Simulation summary

Sn2SSe (Pmm2), -2% biaxial strain in the (001) plane by PBE → calculated band gap 0.00 eV
BaSe3 (P-421m), -3% uniaxial strain along [100] by PET-OMat-S (machine-learned potential) → volume 29.5 Å³/atom; vs observed: unstrained BaSe3 (P-421m): volume = 28.15 Å³/atom (diffraction)